Calculated properties

lutetium indium gallium nitride Lu2InGaN4 (Amm2, No. 38) by DFT-PBEsol → computed Eg 0.83 eV
Au2InGaSeTe3 (P1), at 6 GPa by r2SCAN+D4 → computed Eg 0.69 eV
CaBa2Na3P2As (Amm2, No. 38) by HISS → computed Eg 2.14 eV
GaCdAsSe (R3m, No. 160) by hybrid DFT (HSE06) → computed Eg 1.03 eV
sphalerite-type cadmium selenide, (110)-plane biaxial strain: -3%, cell clamped out of plane by hybrid DFT (HSE06) → computed Eg 1.56 eV; vs measured: unstrained CdSe (zinc blende, F-43m): band gap = 1.71 eV
HfTiNS (P-3m1) by hybrid DFT (HSE06) → computed Eg 0.00 eV
ordered Zn0.25Hg0.75Te (R3m, No. 160), fixed ZnCd3Te4 cell by HSE12s → computed Eg 0.39 eV
rhombohedral double perovskite BiBa2SbO6 by GW (G₀W₀@PBE) → computed Eg 2.83 eV
cobalt aluminum germanide Co2AlGe2 (P-3m1, No. 164), under biaxial strain of -2% in the (0001) plane by hybrid DFT (HSE06) → computed Eg 0.00 eV
intermetallic Pd6In3Ti2Ga (Cmmm, No. 65) by HSE12s → computed Eg 0.00 eV
Y2CS (R3m, No. 160), under biaxial strain of -1.5% in the (11-20) plane by DFT (LDA) → computed Eg 0.21 eV
ordered Ta0.5Nb2.5In (I4/mmm, No. 139) by hybrid DFT (HSE06) → computed Eg 0.00 eV
Rb4HClBr2 (P2/m), on the lattice of K4HClBr2 by DFT-PBEsol → computed Eg 3.88 eV
SrO2 (strontium peroxide) (Cmcm, No. 63) by DFT-PBEsol → computed Eg 2.50 eV
Hf3S3SeTe2 (P31m, No. 157) by HSE06+D3(BJ) → computed Eg 0.52 eV
Nb2C (diniobium carbide) (P-3m1, No. 164) by revTPSS → computed Eg 0.00 eV; vs measured: NbC0.5 (alloy, orthorhombic): band gap = 0 eV (a metal, no gap)
GaAl3Sb4 (R3m) by SCAN+rVV10 → computed Eg 0.71 eV
AgCuB2S2Se2 (C2, No. 5), under biaxial strain of -0.8% in the (010) plane by LDA+U → computed Eg 1.71 eV
AlTa3C2 MAX phase, +1% uniaxial strain parallel to [0001] by DFT (r2SCAN) → computed Eg 0.00 eV
Zn4As2IBr (I-4), +1.6% biaxial strain in the (100) plane by evGW0@r2SCAN → computed Eg 2.41 eV
intermetallic W2TiCr3 (Amm2, No. 38) by DFT (LDA) → computed Eg 0.00 eV
Al5NAs4 (Imm2, No. 44), fixed Ga5NAs4 cell by hybrid DFT (HSE06) → computed Eg 0.56 eV
lanthanum scandium nitride LaSc3N4 (P4/mmm, No. 123) by hybrid DFT (HSE06) → computed Eg 0.00 eV
ZrTe2 (zirconium ditelluride) (P21/m, No. 11) by MS0 → computed Eg 0.20 eV
Mg3NSb (Pm-3m), on the lattice of Mg3NBi by DSH → computed Eg 1.23 eV; vs measured: Mg3NSb (Pm-3m): smallest direct gap = 1.3 eV (film, 295 K, optical absorption onset)
Mn2CoAl (F-43m), +1.5% biaxial strain in the (110) plane by WC → computed Eg 0.00 eV
spinel PbFe2O4 by DFT (r2SCAN) (remark: not the ground state) → computed Eg 0.00 eV
magnesium lanthanum nitride MgLa3N (Pm-3m, No. 221), fixed MgY3N cell by hybrid DFT (HSE06) → computed Eg 0.00 eV
SrLa2O4 (Cmcm) by DFT-PBEsol → computed Eg 2.61 eV
ordered PbS0.4Se0.6 (I4/mmm, No. 139), under biaxial strain of +3% in the (001) plane by GW (G₀W₀@HSE06) → computed Eg 0.91 eV
tungsten molybdenum aluminum carbide W3MoAl2C2 (P3m1, No. 156) by r2SCAN+SOC → computed Eg 0.00 eV
intermetallic CuAl7 (Fmmm, No. 69), fixed AgAl7 cell by DFT (r2SCAN) → computed Eg 0.00 eV